## Zn₄ScCa in Pmmm
DFT (PBEsol) results
atomic volume: 18.3 Å^3/atom

## PbCoRuO₆ in P312, under an applied pressure of 8 GPa
HSE06 hybrid DFT results
atomic volume: 10.5 Å^3/atom

## Cs2LiAuF6 in I4/mmm
DFT-LDA results
atomic volume: 15.8 Å^3/atom

## Pt₄Si₃Ge in Pm
HSE06 hybrid DFT results
atomic volume: 15.3 Å^3/atom

## Zn₂LaMg₂ in I4/mmm, (110)-plane biaxial strain: -2%
vdW-DF2 results
atomic volume: 23.2 Å^3/atom

## Pd₃Co in P4/mmm
CHGNet 0.3.0 (machine-learned potential) results
atomic volume: 14.4 Å^3/atom

## Ga₂SrSiN₄ in I4̄2m
r2SCAN meta-GGA results
calculated density: 5.308 g cm⁻³
nearest-neighbor distance averaged over all atoms: 1.902 Å
unit-cell parameter a: 5.095 Å
c-axis length: 7.502 Å
average distance from the Sr site to its 4 nearest neighbors: 2.445 Å

## Ga₃Pt₃Zr₂Hf in Amm2
r2SCAN meta-GGA results
calculated density: 12.19 g cm⁻³
nearest-neighbor distance averaged over all atoms: 2.684 Å
unit-cell parameter a: 3.583 Å
cell length b: 12.31 Å
c-axis length: 7.141 Å
average distance from the Ga site to its 4 nearest neighbors: 2.627 Å

## Cu₄YLa in F4̄3m
vdW-DF-cx results
remark: doubtful: it includes the strain energy of another functional's geometry
formation energy per atom: -0.09 eV/atom

## α-cristobalite SiO2 in P43212
GLLB-SC results
computed smallest valence-to-conduction band gap at the same k-point: 9.833 eV
experimental value: SiO2 (P42/mnm): optical gap = 8.75 eV (single crystal, 290 K, optical absorption threshold)

## In₂Cu₂NiPdZr₂ in P4̄m2
OFR2 results
formation energy per atom: -0.44 eV/atom

## C40 VSi₂, strained +2.25% in shear between [112̄0] and [11̄00]
r2SCAN meta-GGA results
nearest-neighbor distance averaged over all atoms: 2.470 Å
shortest V–neighbor distance in the first coordination shell: 2.487 Å
maximum first-shell bond length around vanadium: 2.680 Å